Simulation summary

Formula; Space group; Case; Functional; Remark; Result; observed
Ga2PAs; P2; neutral Ga vacancy (site 4 of 4), 32-atom cell; DFT-PBEsol; -; "mean outward relaxation of the nearest neighbours around the defect -0.252 Å; max. displacement of host atoms 0.351 Å"; -
LaSe; -; (001) film, about 9 Å thick; DFT-PBE; -; WF 2.4 eV; -
tetragonal WSi2; I4/mmm; (110) surface, 11.4 Å film; DFT-PBEsol; -; electronic DOS in a window of about ±0.2 eV centered on the Fermi energy 0.512 states/eV per atom; -
InN; F-43m; Pb_In, substituted fraction x = 1/16; r2SCAN+D3(BJ); -; "calculated maximum gap around the Fermi energy 0.336 eV; calculated energy gap between occupied and unoccupied states 0.000 eV"; undoped InN (zincblende, F-43m): band gap = 0.61 eV (direct)
WMoGe2Si2; -; thin film exposing the (100) face, ~8 Å thick, indexed on the ordered crystal's axes, outermost Ge replaced by Hf; DFT-PBEsol; -; WF 3.2 eV; -
Nb3WSe4S4; P1; -; DFT-HSE06; -; calculated band gap E_g 0.0 eV; -
SnPtTe4(100) slab; C2/m; 5.5 Å slab; PET-OMat-S (machine-learned potential); -; E_surf 0.0 J/m²; -
C15 ZrZn2; -; H_i^0, 24-atom supercell; DFT-PBE; -; max. displacement of host atoms 0.098 Å; -
InTe; I4/mcm; (101) surface, 10.8 Å film; PET-OMAD-S (machine-learned potential); -; E_surf 0.4 J/m²; -
CaCrF4; I4/mcm; H_F, substituted fraction x = 1/16; DFT (LDA); doubtful: it includes the strain energy of another functional's geometry; substitution energy E_sub 4.7 eV; -
LuScPt2Bi2; R3m; Zn_Pt (next to 4 Bi, 3 Lu and 1 Sc), substituted fraction x = 1/8; DFT-PBE; doubtful; electronic DOS in a window of about ±0.4 eV centered on the Fermi energy 0.304 states/eV per atom; -
orthorhombic GeS; Pnma; isolated sheet, 2-layer slab; HSE06@PBE; -; electron affinity 3.2 eV; GeS (Pnma): electron affinity = 4.11 eV (photoemission ionisation energy minus band gap)
H4NF(10-10) slab; P6_3mc; 3.8 Å slab; HSEsol; -; electron affinity 0.7 eV; -
NbSe2; P6_3/mmc; isolated sheet, 2-layer slab; DFT-PBE; -; electronic DOS in a window of about ±0.2 eV centered on the Fermi energy 0.757 states/eV per atom; -
TaVN2(100) slab; Imm2; 7.2 Å slab; DFT-PBEsol; doubtful: it includes the strain energy of another functional's geometry; E_surf 3.6 J/m²; -
alpha-Pt2Si; -; -; DFT-PBE; -; volume 16 Å³ per atom; volume = 15.49 Å³/atom (diffraction)
delta-MoN; P6_3mc; Cl_N (site 2 of 2), substituted fraction x = 1/16; DFT-PBEsol; -; electronic DOS in a window of about ±0.4 eV centered on the Fermi energy 0.435 states/eV per atom; -
Ge6SiC3; Cm; -; PET-OMat-S (machine-learned potential); -; volume 16 Å³ per atom; -
NiZn; -; (110) film, about 8 Å thick, with Fe for the outermost Zn; DFT-PBEsol; -; "electronic DOS in a window of about ±0.2 eV centered on the Fermi energy 0.712 states/eV per atom; spin polarisation of the electronic states near the Fermi level -40.36 %; highest spin moment of any atom 3.010 Bohr magnetons"; -
AlGa2As3(11-20) slab; P3m1; 10.0 Å slab; r2SCAN+D3(BJ); -; electron affinity 4.2 eV; -
NaYZnN2; I4mm; -; PET-OMAD-S (machine-learned potential); -; "arithmetic mean of the Voigt and Reuss shear moduli 41.91 GPa; Hill Young's modulus E_H 108.6 GPa; c11 147.2 GPa; c12 42.87 GPa; c13 44.05 GPa; c33 271.1 GPa"; -
ordered Cd0.2Zn0.8O; Cm; Vac_O^0 (site 2 of 5), pure-element reservoirs, 30-atom supercell; DFT (LDA); doubtful: it includes the strain energy of another functional's geometry; ΔE_f 4.5 eV; -
BaSrTi2O6; R3m; vanadium on the Ti site (site 1 of 2), substituted fraction x = 1/8; DFT-PBEsol; -; "calculated maximum gap around the Fermi energy 1.449 eV; calculated energy gap between occupied and unoccupied states 0.000 eV"; Ba0.5Sr0.5TiO3 (alloy, Pm-3m): optical gap = 3.2 eV (film, spin-coated at 8000 rpm on Si, annealed at 850 C, Tauc plot from reflectance)
CSi3; P3m1; -; Tersoff (force field); -; volume 14 Å³ per atom; -
Fe; Fm-3m; -; SevenNet-l3i5 (machine-learned potential); -; volume 11 Å³ per atom; volume = 11.58 Å³/atom (diffraction)
Al2PAs; Pmn21; (100) surface, 9.9 Å film; HSEsol; -; IP 6.0 eV; -
low quartz (SiO2); -; (0001) facet, 10.9 Å slab; DFT-PBEsol; -; electron affinity 4.6 eV; SiO2 (phase not stated): electron affinity = 0.9 eV
SnGe2O6; C2/c; Bi_Sn, substituted fraction x = 1/4; revPBE+D3; doubtful: it includes the strain energy of another functional's geometry; substitution energy E_sub 2.1 eV; -
AlBiO3(11-20) slab; R-3; 10.1 Å slab; HSE03; -; IP 6.6 eV; -
TaSiC2; P6_3mc; -; DFT-PBE; -; electronic DOS in a window of about ±0.4 eV centered on the Fermi energy 0.345 states/eV per atom; -
benitoite-type BaTiSi3O9; -; H_i^0, 28-atom supercell; DFT-PBEsol; -; "net spin magnetization integrated over the cell 1 Bohr magnetons; highest spin moment of any atom 0.404 Bohr magnetons"; -
KSbO3(10-11) slab; R-3; 13.6 Å slab; r2SCAN+D3(BJ); -; electron affinity 1.8 eV; -